Crystal & Space group & System & observed & Functional & Result \\
\hline
powellite (calcium molybdenum oxide) & - & - & band gap 3.79 eV (tetragonal scheelite, powder, UV-vis diffuse reflectance) & MS2 & computed max. energy gap near E$_F$ 3.592 eV; computed E$_{LUMO}$ − E$_{HOMO}$ 3.592 eV \\
GaAlAsBi & R3m & Ga-site Zn, 1 out of 7 & - & PBEsol & substitution energy E$_{sub}$ 0.14 eV \\